Simulation summary

| Compound | Symmetry | Case | Functional | Volume [Å³ per atom] | observed |
|---|---|---|---|---|---|
| In2BiAs | P-4m2 | - | DFT-PBEsol | 33 | - |
| NaVN2 | Fd-3m | - | DFT-PBEsol | 17 | - |
| Zr4HfAlN6 | C2/m | - | DFT-r2SCAN | 13 | - |
| NaLiZnS2 | P3m1 | - | BLYP+D3 | 18 | - |
| Bi2TeI | R-3m | (0001) biaxial strain, ε = -2.4% | DFT (LDA) | 35 | - |
| MoTi2NbN4 | R3m | - | SevenNet-0 (machine-learned potential) | 10 | - |
| TiTa4Fe5 | P4/mmm | - | PET-OMat-S (machine-learned potential) | 14 | - |
| VTiSi4 | F222 | (001) biaxial strain, ε = -3% | MACE-MPA-0 (machine-learned potential) | 13 | - |
| CoCu2AuIn2 | P-4m2 | - | DFT-HSE06 | 16 | - |
| C10H8BrN3O2 | P2_1/m | - | PET-OMAD-S+D3(BJ) (machine-learned potential) | 10 | volume 11.20 Å³/atom (250 K, diffraction) |
| Rb2Ag2HfTe4 | C2/m | - | DFT-PBEsol | 31 | - |
| Sc3NiGa3Ge2 | P-62m | - | SG4 | 16 | - |
| NbMo3CN3 | P3m1 | (0001) biaxial strain, ε = +2.4% | SevenNet-0 (machine-learned potential) | 11 | - |
| GaAl4P4As | I-4 | - | DFT-HSE06 | 21 | - |
| BaCr4InO7 | F-43m | - | DFT-r2SCAN | 13 | - |
| CrRh | Pm-3m | - | MACE-MPA-0 (machine-learned potential) | 14 | - |